YPt2Sn (space group P63/mmc, #194), uniaxial [1-100] strain of +1.5% by PET-OMAD-S (machine-learned potential) => energy relative to the unstrained cell 1.998 meV/atom, uniaxial stress, positive in tension 2.050 GPa
CoPtPd2Si5 (space group P3m1, #156), uniaxial [0001] strain of +3% by DFT (r2SCAN) => mean transverse strain -1.093 %
CsLiTeBr4Cl2 (space group C2), at 4 GPa by DFT (r2SCAN) => volume 30.0 Å³/atom
Nb2Ni3Si4 (space group P-3m1, #164) by MACE-MPA-0 (machine-learned potential) => elastic constant C44 38.78 GPa, Poisson's ratio (Hill average) 0.375, longitudinal speed of sound in a polycrystal 6.190 km/s, transverse speed of sound in a polycrystal 2.767 km/s, elastic Debye temperature 380.4 K
Si2PN3 (space group P21, #4), constrained to the Ge2PN3 lattice by revTPSS => onset of strong absorption (10 per μm) 2.456 eV, reflectance at 589 nm 29.23 %, refractive index at 589 nm 3.352, extinction coefficient at 589 nm 0.082, refractive index at 193 nm 2.404, extinction coefficient at 193 nm 1.636
PbSnMgSe3 (space group I4mm) by r2SCAN+SOC => electron effective mass 0.19 m_e
POF (space group P21, #4), uniaxial [001] strain of +2.4% by rVV10 => volume 16.0 Å³/atom
L12 TiAl3 (space group Pm-3m) by DFT (LDA) => elastic constant C44 87.28 GPa, Poisson's ratio (Hill average) 0.227, longitudinal speed of sound in a polycrystal 7.891 km/s, transverse speed of sound in a polycrystal 4.688 km/s, elastic Debye temperature 627.5 K [observed: TiAl3 (I4/mmm): Poisson's ratio = 0.18; TiAl3 (I4/mmm): Debye temperature = 681 K (single crystal, 295 K, from elastic constants, ultrasonic velocities)]
NaHg2GaS4 (space group I-42m), +2.25% biaxial strain in the (001) plane by DFT-PBEsol => hole mass (harmonic mean over directions) 0.293 m_e, energy relative to the unstrained cell 2.759 meV/atom, mean in-plane stress, positive in tension 0.824 GPa
ZnHgSSe (space group P3m1), -3% biaxial strain in the (10-10) plane by DFT-PBEsol => volume 23.2 Å³/atom
Y2ScTiO6 (space group R-3, #148) by PBEsol+SOC => magnetic moment 0.10 μB/atom
LuBiC3N6 (space group R3, #146), ε_biax = -1% in the (0001) plane by hybrid DFT (HSE06) => calculated band gap 3.85 eV
VPtGe (space group P21/m, #11) by hybrid DFT (HSE06) (remark: without LO-TO splitting) => highest zone-center phonon 331 cm-1
C12H36Br2P4Tc (space group I-42m, #121), 1 GPa by r2SCAN+rVV10 => magnetic moment 0.02 μB/atom
moganite (SiO2) (space group C2/c, #15), uniaxial [100] strain of -3% by BKS (force field) => volume 11.9 Å³/atom [observed: unstrained SiO2 (C2/c): volume = 12.67 Å³/atom (298 K, diffraction)]
RuBC (space group P21/m, #11) by MACE-MPA-0 (machine-learned potential) => volume 8.7 Å³/atom
Mn3Si (space group Fm-3m, #225), +1% axial strain along [111] at fixed cross-section by PBEsol+DMFT => calculated band gap 0.00 eV [observed: unstrained Mn3Si (Fm-3m): band gap = 0 eV (a metal, no gap)]
B2PSb (space group R3m) by DFT-PBEsol => bulk modulus 129 GPa
Al2B2NAs3 (space group Amm2, #38) by optB88-vdW => formation energy -0.05 eV/atom
TaVP2O10 (space group P4mm, #99), 2 GPa by DFT-PBEsol => median energy of the optical transitions 5.950 eV
Lu3Co2Zn (space group P4/mmm, #123) by HISS => magnetic moment 0.20 μB/atom
BaSnS3 (space group Cmcm) by PET-MAD-S 1.6 (machine-learned potential) (remark: without LO-TO splitting) => highest zone-center phonon 329 cm-1
rutile SnO2 (space group P42/mnm, #136), +2.25% shear deformation between [110] and [001] by rev-vdW-DF2 => calculated smallest direct gap 1.109 eV [observed: unstrained SnO2 (P42/mnm): band gap = 3.6 eV (bulk)]
BaAg2SiO3Se (space group Cmm2, #35), ε_biax = -1% in the (100) plane by DFT-PBEsol => calculated band gap 0.35 eV